ScZr2Ga2(100) surface (space group P4/mbm, No. 127)
functional: DFT (r2SCAN)
surface energy γ: 1.74 J/m2

CdAlAsSe (space group R3m, No. 160)
functional: phonons at Γ and the response to a field (r2SCAN+rVV10)
static dielectric constant εs (AMSET input): 10.2
effective POP energy: 30 meV

PaVO5 (space group C2/c)
functional: r2SCAN+U
four-phonon contribution to the total scattering rate of heat-carrying phonons at 300 K (BTE, r2SCAN+U): 37.5 %
gain in phonon thermal conductivity at 300 K with a single isotope per element (r2SCAN with a Hubbard U): 0.04 %

Au2InGaO4 (space group P-3m1, No. 164), temperature: 600, carriers: holes, doping: 19
functional: DFT (r2SCAN)
fraction of hole scattering due to polar phonons in the pure crystal at 600 K: 85 %
intrinsic hole–polar-phonon scattering rate at 600 K: 147.3 per ps
hole deformation potential: 4.3 eV
electronic dielectric constant supplied to AMSET: 6.5
static dielectric constant εs (AMSET input): 10.9

Cu2MgGeSe4 (space group I-42m)
functional: DFT (r2SCAN)
mean atomic volume: 22.6 Å^3/atom

BiAl(BO3)2 (space group C2, No. 5)
functional: r2SCAN, harmonic
r2SCAN frequency of the lowest optical mode at Γ (negative values denote imaginary frequencies): 113 cm-1
highest Γ-point phonon frequency without LO-TO splitting (r2SCAN): 1449 cm-1
lowest cell-doubling phonon frequency (r2SCAN, negative if imaginary): 22 cm-1
most negative vibrational frequency with the r2SCAN meta-GGA (0 if all frequencies are real): 0 cm-1
highest r2SCAN phonon frequency: 1492 cm-1
phonon DOS centroid (r2SCAN): 541 cm-1

2H-LiTaS2
functional: r2SCAN+rVV10
computed band gap Eg: 0.85 eV

HfSe2 (space group P-3m1, No. 164)
functional: HSE06+D3
computed min. direct gap: 2.06 eV
crystallographic density Dx: 7.86 g/cm^3
signed distance to the hull of all other phases (positive above): -169 meV/atom
expt.: smallest direct gap = 2.02 eV (1T, reflectivity), density = 7.46 g/cm³

LaSbO4 (space group P2_1/c, No. 14)
functional: DFT (r2SCAN)
a-axis lattice thermal conductivity at 300 K (r2SCAN, phonon BTE): 3.08 W/m·K
phonon thermal conductivity along b at 300 K from r²SCAN Boltzmann transport calculations: 4.81 W/m·K
c-axis lattice thermal conductivity at 300 K from the Boltzmann transport equation with r2SCAN: 5.20 W/m·K
mean free path above which phonons carry half of the heat at 300 K (Boltzmann transport, r²SCAN): 36.2 nm
average LTC at 300 K excluding isotope scattering, from r2SCAN Boltzmann transport calculations: 4.38 W/m·K
relative weight of four-phonon processes in the scattering of heat-conducting phonons at 300 K (r2SCAN Boltzmann transport): 8.9 %

TmCu2Ge2 (space group I4/mmm, No. 139)
functional: r2SCAN+rVV10
formation energy from the elements: -0.54 eV per atom

Fe2CrAl(100) surface (space group F-43m, No. 216)
functional: DFT (r2SCAN)
surface energy γ: 2.23 J/m2

LaNi2Al5 (space group Immm)
functional: r2SCAN with the coupling to phonons
γ (r2SCAN, with SOC correction if any): 7.26 mJ/(mol K²)